DFT results

Compound & Space group & System & Method & Remark & Vickers hardness (empirical estimate) [GPa] & Longitudinal speed of sound in a polycrystal [km/s] & Transverse speed of sound in a polycrystal [km/s] & Elastic Debye temperature [K] & experimental value \\
\hline
ordered GaAs0.75P0.25 & P-43m & - & CHGNet 0.3.0 (machine-learned potential) & - & 1.325 & 3.635 & 1.345 & 160.1 & - \\
ordered Sn0.5Ge0.5 & F-43m & - & DFT-PBEsol & - & 4.636 & 4.109 & 2.347 & 254.2 & - \\
ordered Sn0.375Ge0.625 & P-43m & - & DFT-PBEsol & - & 5.087 & 4.282 & 2.473 & 272.1 & - \\
cubic GaSb & - & - & RPBE+D3 & - & 4.464 & 4.022 & 2.344 & 250.4 & Knoop hardness = 4.48 GPa (sphalerite, varies by 0.27 GPa with indenter orientation), longitudinal speed of sound = 4.3 km/s, transverse speed of sound = 2.52 km/s, Debye temperature = 274 K (zincblende, 200 K, calorimetric) \\
zinc-blende CSn & F-43m & - & SevenNet-0 (machine-learned potential) & - & 11.09 & 6.216 & 3.336 & 436.1 & - \\
Ge5C3 & P-43m & - & DFT-PBE & - & 14.26 & 6.644 & 4.105 & 549.2 & - \\
diamond (C) & - & - & PET-OMat-S (machine-learned potential) & - & 74.47 & 17.59 & 11.88 & 2160 & Knoop hardness = 86.49 GPa (diamond, 110 g load), longitudinal speed of sound = 18.21 km/s (diamond, derived from measured elastic constants), transverse speed of sound = 12.8 km/s (diamond), Debye temperature = 1860 K (diamond, approximate) \\
SC16 AsGa & Pa-3 & - & GFN1-xTB (tight binding) & - & 4.871 & 4.212 & 2.437 & 286.9 & AsGa (F-43m): Knoop hardness = 7.35 GPa (50 g load), longitudinal speed of sound = 5.2 km/s (293 K), transverse speed of sound = 3.35 km/s (single crystal, 300 K, piezoelectrically active shear mode), Debye temperature = 344 K (0 K) \\
Al2In2P3Sb & Amm2 & Ima2 ordering & rev-vdW-DF2 & - & 4.920 & 5.096 & 2.845 & 319.6 & - \\
zinc-blende InSb & - & - & DFT (r2SCAN) & - & 3.309 & 3.582 & 1.982 & 200.6 & Knoop hardness = 223 kgf/mm² (zincblende, 300 K), longitudinal speed of sound = 3.8 km/s, transverse speed of sound = 1.91 km/s (293 K), Debye temperature = 205 K (zincblende, from elastic constants, referred to 0 K) \\
B4SbAs3 & P-43m & - & GFN1-xTB (tight binding) & - & 17.12 & 7.135 & 4.403 & 602.4 & - \\
3C-GaP & - & - & PW91 & - & 7.469 & 6.075 & 3.545 & 422.7 & Knoop hardness = 964 kgf/mm² (zincblende), longitudinal speed of sound = 6.32 km/s (298 K), transverse speed of sound = 3.75 km/s, Debye temperature = 460 K (zincblende, 0 K) \\
zinc-blende GaN & - & - & PET-OMAD-S (machine-learned potential) & - & 15.10 & 7.156 & 4.046 & 595.6 & Knoop hardness = 1830 kgf/mm² (zincblende); GaN (P63mc): longitudinal speed of sound = 7.799 km/s (single crystal, average of measured single-crystal elastic constants), transverse speed of sound = 4.444 km/s (single crystal, average of measured single-crystal elastic constants); GaN (wurtzite, P63mc): Debye temperature = 600 K \\
ordered AlAs0.25P0.75 & P-43m & - & MACE-MPA-0+D3(BJ) (machine-learned potential) & - & 6.380 & 7.531 & 3.912 & 474.5 & - \\
Ga4SbAs3 & P-43m & - & GFN1-xTB (tight binding) & - & 3.281 & 4.096 & 2.060 & 234.1 & - \\
zinc-blende InP & - & - & GFN1-xTB (tight binding) & - & 3.921 & 4.755 & 2.392 & 267.3 & microindentation hardness = 4.1 GPa, longitudinal speed of sound = 5.13 km/s, transverse speed of sound = 3.1 km/s, Debye temperature = 425 K (quoted as acoustic-phonon Debye temperature, approximate) \\
Ga4Sb3P & P-43m & - & DFT-PBEsol & - & 5.133 & 4.381 & 2.524 & 280.7 & - \\
zinc-blende InN & - & - & PET-OMat-S+D3(BJ) (machine-learned potential) & - & 8.236 & 5.415 & 2.835 & 376.6 & InN (P63mc): Vickers hardness = 11.2 GPa, Debye temperature = 660 K (calorimetric, fit over narrow temperature range, heat capacity Debye fit) \\
Sn3Si5 & P-43m & - & PET-OMAD-S (machine-learned potential) & - & 4.681 & 5.052 & 2.741 & 311.5 & - \\
In3GaP4 & P-43m & - & PET-OMat-S (machine-learned potential) & - & 5.033 & 4.887 & 2.729 & 309.5 & - \\
diamond-cubic Ge & - & - & GFN1-xTB (tight binding) & - & 4.890 & 4.768 & 2.559 & 293.4 & microindentation hardness = 800 kgf/mm² (single crystal), longitudinal speed of sound = 5400 m/s, transverse speed of sound = 3.18 km/s (298 K, quasi-isotropic), Debye temperature = 374 K (diamond, 300 K) \\
ordered InSb0.25P0.75 & P-43m & - & SevenNet-l3i5 (machine-learned potential) & - & 3.993 & 4.121 & 2.334 & 252.1 & - \\
diamond cubic Si & Fd-3m & - & PET-MAD-S 1.6 (machine-learned potential) & - & 8.457 & 8.355 & 4.923 & 596.5 & Knoop hardness = 1150 kgf/mm² (cubic, 298 K), longitudinal speed of sound = 8430 m/s, transverse speed of sound = 5.34 km/s, Debye temperature = 647 K (calorimetric, low-temperature limit, T to 0 K) \\
α-Sn & Fd-3m & - & PET-OMat-S (machine-learned potential) & - & 2.653 & 3.271 & 1.812 & 180.6 & Debye temperature = 210 K (gray, calorimetric, low-temperature limit); Sn (I41/amd): longitudinal speed of sound = 3.3 km/s (isotropic), transverse speed of sound = 1.67 km/s (293 K, isotropic solid); Sn (bct, I41/amd): Vickers hardness = 5 kgf/mm², or 0.049 GPa (annealed) \\
ordered In0.75Ga0.25Sb & P-43m & - & MACE-MPA-0+D3(BJ) (machine-learned potential) & - & 2.835 & 3.578 & 1.824 & 189.4 & - \\
Al4N3P & P-43m & - & MACE-MPA-0 (machine-learned potential) & - & 10.71 & 9.105 & 4.877 & 697.0 & - \\
B4N3P & P-43m & - & PET-OMat-S (machine-learned potential) & - & 37.71 & 13.70 & 8.739 & 1469 & - \\
ordered AlSb0.25P0.75 & P-43m & - & PET-MAD-S 1.6 (machine-learned potential) & - & 6.153 & 6.437 & 3.708 & 433.6 & - \\
In4N3P & P-43m & - & DFT (LDA) & - & 6.627 & 5.246 & 2.613 & 338.2 & - \\
ordered InSb0.25As0.75 & P-43m & - & r²SCAN+D3(BJ)-ATM & - & 3.900 & 3.984 & 2.144 & 229.9 & - \\
ordered InAs0.75P0.25 & P-43m & - & DFT-PBE & doubtful & 3.011 & 3.885 & 1.968 & 214.2 & - \\
ordered Ga0.25In0.75N & P-43m & - & DFT-PBE & doubtful & 8.715 & 5.643 & 2.971 & 401.7 & - \\